tetragonal V8Ir in I4/mmm | SevenNet-l3i5 (machine-learned potential) | bulk modulus 186 GPa
tetragonal HfZr2NbN4 in P4/mmm | PET-OMat-S (machine-learned potential) | bulk modulus 252 GPa
rhombohedral KNa2Au3As2 in R-3m | SG4 | bulk modulus 34 GPa
BaLaPSe in R3m | MACE-MPA-0 (machine-learned potential) | bulk modulus 53 GPa
VW2Fe4Ga in Pmmm | PET-OMat-S (machine-learned potential) | bulk modulus 195 GPa
CuAu-type CuInS2 | PET-OMAD-S (machine-learned potential) | bulk modulus 73 GPa [expt.: CuInS2 (chalcopyrite, I-42d): bulk modulus = 71.1 GPa]
cubic TaNb3C4 in Pm-3m | PET-OMAD-S (machine-learned potential) | bulk modulus 278 GPa
monoclinic Be3Zn3SiGe5As12 in C2 | PET-MAD-S 1.6 (machine-learned potential) | bulk modulus 69 GPa
PdPtGe in P63mc | PET-OMAD-S (machine-learned potential) | bulk modulus 166 GPa
KNa5P2 in P-6m2 | DFT (PBEsol) | bulk modulus 23 GPa
Cs4CrSe2S2 in C2 | PET-OMat-S (machine-learned potential) | bulk modulus 12 GPa
K2MgSnTe4 in I-42m | DFT (PBEsol) | bulk modulus 19 GPa
Al3In9P2Sb10 in Cm | MACE-MPA-0+D3(BJ) (machine-learned potential) | bulk modulus 51 GPa
tetragonal Ca4MgAg in P4/mmm | PET-OMAD-S (machine-learned potential) | bulk modulus 24 GPa
hexagonal PtAuAg2 in P-6m2 | MACE-MPA-0 (machine-learned potential) | bulk modulus 131 GPa
monoclinic Ta3NbW8 in Cm | DFT (r2SCAN) | bulk modulus 276 GPa
tetragonal HfFeNiSi2 in I-4m2 | PET-OMat-S (machine-learned potential) | bulk modulus 188 GPa
rhombohedral GaGeSb in R-3m | SevenNet-l3i5 (machine-learned potential) | bulk modulus 43 GPa
tetragonal PoSe in P4/mmm | hybrid DFT (HSE06) | bulk modulus 54 GPa
cubic Pt3Al in Pm-3m | DFT (PBEsol) | bulk modulus 253 GPa
ZrTiVSe6 in Cm | r2SCAN+D3(BJ) | bulk modulus 34 GPa
triclinic Sc7Ga5Ge6O30 in P1 | MACE-MPA-0 (machine-learned potential) | bulk modulus 137 GPa
tetragonal CuInSe2 in I-42m | DFT (r2SCAN) | bulk modulus 24 GPa [expt.: CuInSe2 (I-42d): bulk modulus = 72 GPa (X-ray diffraction in a diamond anvil cell)]
orthorhombic W3Mo5 in Pmm2 | hybrid DFT (HSE06) | bulk modulus 304 GPa
orthorhombic MnCd6 in Cmcm | PET-OMat-S (machine-learned potential) | bulk modulus 57 GPa
monoclinic Ag2In2TeS3 in C2 | PET-MAD-S 1.6 (machine-learned potential) | bulk modulus 49 GPa
monoclinic K2CaBr4 in C2/m | PET-OMat-S (machine-learned potential) | bulk modulus 13 GPa
monoclinic Cs4Ac3YTe8 in C2/m | MACE-MPA-0 (machine-learned potential) | bulk modulus 24 GPa
orthorhombic Nb6AgHg3 in Amm2 | PET-MAD-S 1.6 (machine-learned potential) | bulk modulus 129 GPa
orthorhombic Nb5Cr in Cmmm | DFT (PBEsol) | bulk modulus 190 GPa
rhombohedral Cr3Fe in R-3m | MACE-MPA-0 (machine-learned potential) | bulk modulus 193 GPa
monoclinic Y2TaNbSe8 in C2 | MACE-MPA-0 (machine-learned potential) | bulk modulus 49 GPa